SrZn3O4 (space group Cm) / r2SCAN / G-modulus: 35 GPa / Young's modulus of elasticity: 84 GPa
Y3VO6 (space group Cmc2_1) / r2SCAN+U / formation energy from the elements: -3.55 eV/atom
NaZn2InTe4 (space group I-4) / HSE06 / formation energy from the elements: -0.63 eV/atom
ZnSc2S4 (space group Fd-3m) / HSE06 / calculated smallest direct gap: 1.57 eV [lab value: band gap 2.07 eV (powder, diffuse reflectance)]
LaSn2 (space group Cmmm) / r2SCAN / total magnetic moment per atom: 0.00 μB per atom
CsZnTiOF5 (space group Imma), temperature: 600, doping: 21 / r2SCAN with spin-orbit coupling / electron conductivity effective mass at n = 10²¹ cm⁻³ and 600 K: 2.25 m0 / peak thermoelectric power factor (PF) for electrons at 600 K with a constant relaxation time of 10 fs: 47.3 μW/(cm K²) / maximum n-type power factor along the best axis at 600 K (τ = 10 fs): 141.4 μW/(cm K²) / conductivity effective mass m*_c at 600 K for a hole concentration of 10²¹ cm⁻³: 2.27 m0 / maximum p-type power factor at 600 K (τ = 10 fs): 37.7 μW/(cm K²) / maximum p-type power factor along the best axis at 600 K (τ = 10 fs): 98.7 μW/(cm K²)
Sc4Os7Ge6(211) surface (space group Im-3m) / r2SCAN / E_surf: 1.83 J/m^2
Ba4Mn3O10 (space group Cmce) / r2SCAN+U / MFP above which phonons contribute half of κ_L at 300 K from the Boltzmann transport equation with r²SCAN+U: 21.8 nm / r2SCAN+U BTE 4ph share of heat-carrying phonon scattering at T = 300 K: 9.5 %
Y2Te3 (space group Fddd) / phonons at Γ and the response to a field (r2SCAN+rVV10) / low-frequency dielectric constant used as input to AMSET: 16.5 / effective polar phonon energy: 23 meV
Cs2LiTbCl6 (space group Fm-3m) / a photodiode's simulation (drift-diffusion, with HSE06's gap and AMSET on r2SCAN's bands) (remark: for evenly absorbed light, since the calculation absorbs none) / saturation photocurrent density: 2765.8 A/cm²
SrSn3Se4 (space group R-3m) / optB86b-vdW / formation energy from the elements: -0.85 eV/atom
Sr3Zn4Al2 (space group C2/m) / PBEsol / formation energy from the elements: -0.21 eV/atom
BiNiO(AsO4) (space group P-1), (100) surface / r2SCAN+U / E_surf: 0.53 J/m^2
Sc2HfN3 (space group I4/mmm) / r2SCAN / total magnetic moment per atom: 0.00 μB per atom
In2ZrSe3 (space group P2_1/m) / r2SCAN+rVV10 / bulk modulus B: 24 GPa
zinc-blende MgTe / HSE06 / lattice thermal conductivity along the most conductive direction at 300 K from the Boltzmann transport equation with HSE06: 17.69 W m⁻¹ K⁻¹
half-Heusler VRuSb (space group F-43m), compare: mixture / RPBE against the same mixture relaxed again / E_RPBE(compound) − E_RPBE(competing-phase mixture): 47 meV/atom
Ca2TmNbO6 (space group Imm2) / HSE06 with independent particles / Abbe number from the HSE06 band structure: 33.9 / HSE06 high-frequency dielectric constant in the independent-particle approximation: 3.68 / linear absorption coefficient at a wavelength of 193 nm from HSE06 hybrid-functional bands: 55.26 per μm
(N2Se2S)(CF3SO3) (space group P2_1/c) / HSE06+D3 / calculated energy band gap: 2.07 eV
MnNiSn (space group F-43m) / r2SCAN / G-modulus: 44 GPa / Young's modulus of elasticity: 116 GPa
NiFe2O4 (space group P4_122), temperature: 300 / Boltzmann equation in the hybrid HSE06 (remark: without scattering by spins) / orientation-averaged phonon thermal conductivity at 300 K calculated with the HSE06 hybrid functional: 25.1 W m⁻¹ K⁻¹ / lowest directional lattice thermal conductivity at 300 K from the Boltzmann transport equation with HSE06: 24.53 W m⁻¹ K⁻¹ / lattice thermal conductivity anisotropy ratio κ_max/κ_min at 300 K (BTE, HSE06): 1.07 [lab value: NiFe2O4 (inverse spinel, Fd-3m): thermal conductivity 3.8 W/(m K) (298 K, approximate value)]
KLiS (space group P4/nmm) / r2SCAN / G-modulus: 19 GPa / Young's modulus of elasticity: 47 GPa
Ba3Bi5 (space group Fdd2) / HSE06, intrinsic part, bands filled at 300 K / spin Hall conductivity (HSE06): 157 ħ/e S/cm / collinear spin Hall conductivity from HSE06 with spins parallel to the spin current: 225 ħ/e S/cm
YInTe2 (space group R-3m) / r2SCAN / G-modulus: 21 GPa / Young's modulus of elasticity: 51 GPa